Within DFT (r2SCAN), tetragonal YCu4Zn2 (space group I4/mmm) (+0.75% (001) biaxial strain) is found to have a lattice parameter a of 6.440 Å, a lattice constant c of 4.924 Å, a calculated density of 7.707 g/cm3, a ⟨d_NN⟩ of 2.503 Å, a shortest Y–neighbor distance in the first coordination shell of 2.827 Å and a maximum first-shell bond length around yttrium of 3.007 Å.

When unstrained MoIr3 (P63/mmc) is measured, a = 5.487, c = 4.385 Å (polycrystal, X-ray powder diffraction). Within DFT (r2SCAN), MoIr3 (space group P63/mmc) (-0.75% biaxial strain in the (0001) plane) is found to have a lattice parameter a of 5.462 Å, a lattice constant c of 4.407 Å, a calculated density of 19.62 g/cm3, a ⟨d_NN⟩ of 2.709 Å, a shortest Ir–neighbor distance in the first coordination shell of 2.708 Å and a maximum first-shell bond length around iridium of 2.737 Å.